Simulation summary

| crystal | symmetry | system | functional | remark | result | experiment |
|---|---|---|---|---|---|---|
| rock-salt PbSe | Fm-3m | - | GW (G0W0@LDA) | - | calculated energy gap 0.5 eV | band gap 0.27 eV (powder, diffuse reflectance) |
| Ti₃V₂Si₃ | P6₃/mcm | (101̄0) plane strained biaxially by +3% | PBEsol | - | density of states within about 0.4 eV of the Fermi energy 0.722 states/eV per atom | - |
| HfNiSi₂ | Pmn2₁ | +0.75% axial strain in the [100] direction | PBE | - | density of states within about 0.2 eV of the Fermi energy 0.285 states/eV per atom; total energy per atom referenced to zero strain 0.355 meV atom⁻¹; σ (uniaxial, tension positive) 1.265 GPa | - |
| WMoS₂Se₂ | P3̄m1 | -1% axial strain in the [11̄00] direction | PBE+D3(BJ) | doubtful | effective mass of electrons 0.63 mₑ | - |